Computed values

zinc-blende CuBr, (110) slab, slab thickness = 11.9 Å
functional: PET-OMAD-S (machine-learned potential)
γ_surf: -0.04 J m-2

WMoS4 (tungsten molybdenum sulfide) [Cm, monoclinic], freestanding sheet, 1 layer thick
functional: r2SCAN+D3(BJ)
ionization potential: 6.02 eV

In3GaSe5S [P1, triclinic]
functional: GGA-PBE
ΔHf: -0.45 eV/atom

CoNiB2 [Amm2]
functional: SevenNet-l3i5 (machine-learned potential)
shear modulus (VRH average): 91.77 GPa
isotropic Young's modulus in the Voigt–Reuss–Hill (VRH) scheme: 248.7 GPa
Poisson's ratio νH in the Hill approximation: 0.355
vL (polycrystal): 7.484 km s⁻¹
transverse sound velocity vt of the polycrystalline aggregate: 3.547 km s⁻¹
Debye temperature (elastic): 595.9 K

Co-Al compound CoAl6 [C2/m, monoclinic], (100) slab, slab thickness = 4.3 Å
functional: MACE-MPA-0 (machine-learned potential)
γ_surf: 1.10 J m-2

Pt2Si3C3Sn2 [P3m1, trigonal], neutral carbon vacancy (V_C) (next to 1 Si), periodic cell with 40 atoms
functional: r2SCAN+SOC
density of states within about 0.4 eV of the Fermi energy: 0.196 states/eV per atom

HfTiO4 (hafnium titanium oxide) [P21212, orthorhombic], tantalum at the hafnium position (Ta_Hf), 1/4 substitution
functional: GGA-PBEsol
remark: doubtful: two programs disagree under PBEsol
ΔE_sub: 2.33 eV

CdZnO2 [R3m], (11-20) surface, 6.9 Å film
functional: HSE
ionization potential: 6.73 eV

ZrTiGeSi3 [C2, monoclinic], (100) slab, slab thickness = 8.6 Å
functional: GGA-PBE
density of states within about 0.2 eV of the Fermi energy: 0.447 states/eV per atom

NbW3Se8 (niobium tungsten selenide) [Pmm2, orthorhombic]
functional: PBE+D3(BJ)
calculated band gap: 0.00 eV

ScAlN2 (scandium aluminum nitride) [P3m1, trigonal], neutral scandium interstitial (Sc_i), 36-atom supercell, referenced to the pure elements
functional: r²SCAN
remark: doubtful: it includes the strain energy of another functional's geometry
formation energy E_f: 6.18 eV

Ga2TeSe [P-3m1, trigonal], freestanding sheet, 3 ML
functional: PBE+D4
calculated Eg (direct): 0.900 eV
experiment: GaTe0.5Se0.5 (alloy, monoclinic, C2/m): band gap = 1.8 eV (nanostructure, photoluminescence)

CuInSSe [Cc, monoclinic]
functional: PET-OMat-S (machine-learned potential)
incompressibility: 58 GPa

Co-Cu compound CoCu4 [C2/m, monoclinic], (100) slab, slab thickness = 7.3 Å
functional: GGA-PBEsol
density of states within about 0.2 eV of the Fermi energy: 0.875 states/eV per atom
spin polarization near EF: -55.81 %
largest atomic spin magnetic moment: 1.526 Bohr magnetons

matlockite (PbFCl), (100) slab, slab thickness = 8.0 Å
functional: GGA-PBE
ionization potential: 6.90 eV

Sn2GeN4 [P21/m]
functional: GGA-PBEsol
incompressibility: 136 GPa

GeSi3 [P3m1, trigonal], (11-20) slab, H-terminated 5.8 Å slab
functional: DFT-LDA
ionization potential: 5.23 eV

TiInO3 [R3c]
functional: HSE
calculated band gap: 0.00 eV

β-Si3N4 [P63/m, hexagonal]
functional: GGA-PBEsol
volume: 10.6 Å³/atom
experiment: volume = 10.39 Å³/atom (200 K, diffraction)

Hg2ZnTe3 [Imm2], (010) surface, 13.8 Å film
functional: Stillinger-Weber (force field)
γ_surf: 0.44 J m-2

TaNbC2 [P4/mmm], (110) surface, 6.6 Å film
functional: DFT-LDA
vacuum work function: 3.78 eV

Al5PAs4 [R3m], (11-20) surface, 8.0 Å film
functional: HSE03
ionization potential: 5.79 eV

InSb3Se2Te4 [Pm, monoclinic]
functional: PET-OMat-S+D3(BJ) (machine-learned potential)
ΔHf: -0.22 eV/atom

InGaPAs [I212121]
functional: PBE+D3
calculated band gap: 0.49 eV